{"formula": "InAl₂As₃", "sg": "P3m1", "xc": "GW (G0W0@LDA)", "calculated smallest direct gap [eV]": 1.382}
{"formula": "BaSrTi₂O₆", "sg": "Pm", "xc": "vdW-DF-C09", "calculated smallest direct gap [eV]": 2.212, "measured": "BaSrTi2O6 (alloy, Pm-3m): smallest direct gap = 3.96 eV (film, optical transmittance)"}
{"formula": "PbSiN₂", "sg": "P3m1", "xc": "DFT-LDA", "calculated smallest direct gap [eV]": 1.145}
{"formula": "GeZrO₄", "sg": "Cmmm", "xc": "DFT (PBE)", "calculated smallest direct gap [eV]": 1.444}
{"formula": "Cd₂ZnSeTe₂", "sg": "P3m1", "xc": "PBE0@PBE", "calculated smallest direct gap [eV]": 1.544}
{"formula": "Ba₂MgCl₄I₂", "sg": "I4/mmm", "case": "at 1.5 gigapascals", "xc": "HSE06@PBE", "calculated smallest direct gap [eV]": 4.694}
{"formula": "WMo₃Te₈", "sg": "Imm2", "case": "+2.4% [010] uniaxial strain", "xc": "rev-vdW-DF2", "calculated smallest direct gap [eV]": 0.922}
{"formula": "BeS₂", "sg": "Cccm", "xc": "DFT (PBE)", "calculated smallest direct gap [eV]": 1.104}
{"formula": "HfSSe", "case": "ultrathin sheet", "xc": "HSE06 hybrid DFT", "calculated smallest direct gap [eV]": 2.471}
{"formula": "HfTiO₄", "sg": "I-4m2", "case": "biaxially strained by +1.6% in the (001) plane", "xc": "GW (G0W0@PBE)", "calculated smallest direct gap [eV]": 4.261}
{"formula": "ScGa3Al2N6", "sg": "P3m1", "case": "at 4 GPa", "xc": "GLLB-SC", "calculated smallest direct gap [eV]": 4.252}
{"formula": "GeSi₇", "sg": "Amm2", "case": "biaxially strained by -1% in the (100) plane", "xc": "PBE0", "remark": "doubtful: the step to a band edge, which was taken from another method's bands, may not hold here", "calculated smallest direct gap [eV]": 1.766}
{"formula": "InAl₂P₃", "sg": "P3m1", "xc": "GW (G0W0@PBE)", "calculated smallest direct gap [eV]": 2.674}
{"formula": "Mo4SSe5Te2", "sg": "Pm", "xc": "HSE06 hybrid DFT", "calculated smallest direct gap [eV]": 1.484}
{"formula": "Ba3O2Te", "sg": "I4/mmm", "xc": "HSE06@PBE", "calculated smallest direct gap [eV]": 2.113}
{"formula": "SnPtSe₄", "case": "ultrathin sheet, isotropic in-plane strain of -3%", "xc": "PW91", "calculated smallest direct gap [eV]": 1.146}